MnP-type FeAs (space group Pnma), -3% biaxial strain in the (001) plane; GGA-PBEsol; lattice constant a 5.221 Å; lattice constant b 3.122 Å; lattice constant c 6.120 Å; density 8.706 g/cm³; mean distance to the nearest neighbour 2.284 Å; shortest distance from Fe to its first shell of neighbours 2.284 Å; vs experiment: FeAs (orthorhombic MnP-type, Pnma): a = 5.442, b = 3.373, c = 6.028 Å (300 K, Pnma setting, diffraction, on the paper's own axes); unstrained FeAs (Pnma): density 7.83 g/cm³ (298 K)
ordered CdS0.5Se0.5 (space group P4/mmm), [001] axis strained uniaxially by +0.8%; GGA-PBEsol; lattice constant a 3.896 Å; lattice constant c 5.577 Å; density 6.588 g/cm³; mean distance to the nearest neighbour 2.755 Å; shortest distance from Se to its first shell of neighbours 2.755 Å; longest distance from Se to its first shell of neighbours 2.789 Å
Pd3PtGe2Si2 (space group Pm); GGA-PBEsol; lattice constant a 5.675 Å; lattice constant b 3.541 Å; lattice constant c 6.097 Å; density 9.703 g/cm³; mean distance to the nearest neighbour 2.455 Å; β of the conventional cell 90.04 °
ordered Sc0.6In0.4N (space group R-3m), under biaxial strain of -3% in the (0001) plane; GGA-PBEsol; lattice constant a 3.137 Å; lattice constant c 39.56 Å; density 6.421 g/cm³; mean distance to the nearest neighbour 2.222 Å; shortest distance from In to its first shell of neighbours 2.282 Å; longest distance from In to its first shell of neighbours 2.283 Å
SnGe4STe4 (space group R3m), -1.5% biaxial strain in the (11-20) plane; rev-vdW-DF2; lattice constant a 4.152 Å; lattice constant c 52.58 Å; density 5.972 g/cm³; mean distance to the nearest neighbour 2.813 Å; shortest distance from S to its first shell of neighbours 2.729 Å; longest distance from S to its first shell of neighbours 3.022 Å
ordered Hf0.5Zr0.5 (space group P-6m2); GGA-PBE; lattice constant a 3.216 Å; lattice constant c 5.116 Å; density 9.771 g/cm³; mean distance to the nearest neighbour 3.161 Å
Ga5AlAs6 (space group P3m1), [1-100] axis strained uniaxially by -0.8%; GGA-PBE; lattice constant a 4.054 Å; lattice constant c 19.97 Å; density 4.796 g/cm³; mean distance to the nearest neighbour 2.486 Å; shortest distance from Al to its first shell of neighbours 2.479 Å; longest distance from Al to its first shell of neighbours 2.485 Å
SnCuO2, 2D slab; GGA-PBE; lattice constant a 3.845 Å; mean distance to the nearest neighbour 2.031 Å; height between the outermost atoms 1.537 Å
wolframite-type ScTaO4 (space group P2/c), -0.5% uniaxial strain along [100]; GGA-PBE; lattice constant a 4.809 Å; lattice constant b 5.761 Å; lattice constant c 5.159 Å; density 6.738 g/cm³; mean distance to the nearest neighbour 1.968 Å; shortest distance from Sc to its first shell of neighbours 2.090 Å
ordered Hg0.5Zn0.5S0.5Se0.5 (space group R3m), under biaxial strain of +1.5% in the (0001) plane; GGA-PBEsol; lattice constant a 4.130 Å; lattice constant c 19.73 Å; density 6.444 g/cm³; mean distance to the nearest neighbour 2.415 Å; shortest distance from Se to its first shell of neighbours 2.493 Å; longest distance from Se to its first shell of neighbours 2.643 Å
scandium nitride (space group P63/mmc), under biaxial strain of -1.5% in the (0001) plane; DFT-LDA; lattice constant a 3.605 Å; lattice constant c 4.446 Å; density 3.914 g/cm³; mean distance to the nearest neighbour 2.081 Å; shortest distance from Sc to its first shell of neighbours 2.081 Å; longest distance from Sc to its first shell of neighbours 2.223 Å; vs experiment: unstrained ScN (cubic, Fm-3m): density 4.21 g/cm³ (theoretical (fully dense) density)
GdCuW2O8 (space group P-1); PBE+U; lattice constant a 7.156 Å; lattice constant b 7.387 Å; lattice constant c 7.484 Å; vs experiment: a = 7.15 Å (structure determination, on the paper's own axes)
Ca2TaSnO6 (space group P4/mmm), pressure: 5 GPa; DFT-LDA; lattice constant a 5.588 Å; lattice constant c 3.941 Å; density 6.420 g/cm³; mean distance to the nearest neighbour 2.134 Å; shortest distance from Ta to its first shell of neighbours 1.970 Å; longest distance from Ta to its first shell of neighbours 1.970 Å
Na6Sn2S7 (space group C2/c), under biaxial strain of -1.5% in the (100) plane; GGA-PBE; lattice constant a 9.797 Å; lattice constant b 10.68 Å; lattice constant c 15.16 Å; density 2.600 g/cm³; mean distance to the nearest neighbour 2.583 Å; shortest distance from Sn to its first shell of neighbours 2.386 Å; vs experiment: Na6Sn2S7 (C2/c): a = 9.395, b = 10.719, c = 15.671 Å (structure determination, on the paper's own axes)
KLi4NbO5 (space group P-1), under biaxial strain of -1.5% in the (001) plane; GGA-PBEsol; lattice constant a 5.675 Å; lattice constant b 5.801 Å; lattice constant c 8.258 Å; density 3.418 g/cm³; mean distance to the nearest neighbour 1.970 Å; shortest distance from Li to its first shell of neighbours 1.860 Å; vs experiment: KLi4NbO5 (P-1): a = 8.169, b = 5.922, c = 5.897 Å (single crystal, X-ray diffraction, on the paper's own axes)
ordered Cd0.75Zn0.25S0.75Se0.25 (space group R3m); GGA-PBEsol; lattice constant a 8.143 Å; lattice constant c 10.03 Å; density 4.995 g/cm³; mean distance to the nearest neighbour 2.422 Å
copper monotelluride (space group P63/mmc), pressure: 2.5 GPa; GGA-PBEsol; lattice constant a 4.207 Å; lattice constant c 18.31 Å; density 6.786 g/cm³; mean distance to the nearest neighbour 2.482 Å; mean distance from the Te site to its first shell of neighbours 2.538 Å; vs experiment: CuTe (orthorhombic, Pmmn) at ambient pressure: density 7.09 g/cm³ (298 K)
PbGeO2 (space group Cm), at 0.5 GPa; rev-vdW-DF2; lattice constant a 4.957 Å; lattice constant b 4.843 Å; lattice constant c 11.46 Å; density 7.534 g/cm³; mean distance to the nearest neighbour 2.001 Å; shortest distance from Ge to its first shell of neighbours 1.904 Å
ordered AgAlSe0.5S1.5 (space group C2); GGA-PBEsol; lattice constant a 11.97 Å; lattice constant b 5.657 Å; lattice constant c 5.736 Å; density 4.304 g/cm³; mean distance to the nearest neighbour 2.339 Å; β of the conventional cell 117.9 °
stannite CZTS, [001] axis strained uniaxially by -1%; GGA-PBE; lattice constant a 5.488 Å; lattice constant c 10.86 Å; density 4.461 g/cm³; mean distance to the nearest neighbour 2.344 Å; shortest distance from Zn to its first shell of neighbours 2.373 Å; longest distance from Zn to its first shell of neighbours 2.373 Å; vs experiment: unstrained Cu2ZnSnS4 (I-42m): a = 5.434, c = 10.856 Å (single crystal, single-crystal diffraction); unstrained Cu2ZnSnS4 (kesterite, I-42m): density 4.567 g/cm³ (powder, X-ray density, X-ray diffraction)
Fe3Co (space group Cmmm), [001] axis strained uniaxially by -0.75%; DFT-LDA; lattice constant a 2.755 Å; lattice constant b 3.897 Å; lattice constant c 7.739 Å; density 9.053 g/cm³; mean distance to the nearest neighbour 2.374 Å; shortest distance from Co to its first shell of neighbours 2.372 Å
Sr2ZrSnO6 (space group I4/m); GGA-PBEsol; lattice constant a 5.710 Å; lattice constant c 8.240 Å; density 5.949 g/cm³; mean distance to the nearest neighbour 2.165 Å; shortest distance from Sr to its first shell of neighbours 2.600 Å; longest distance from Sr to its first shell of neighbours 2.855 Å
Zn6SeSTe4 (space group C222); r2SCAN meta-GGA; lattice constant a 5.937 Å; lattice constant b 17.65 Å; lattice constant c 5.937 Å; density 5.411 g/cm³; mean distance to the nearest neighbour 2.519 Å
Ga3PAsSb (space group P3m1); GGA-PBEsol; lattice constant a 4.058 Å; lattice constant c 9.964 Å; density 5.104 g/cm³; mean distance to the nearest neighbour 2.438 Å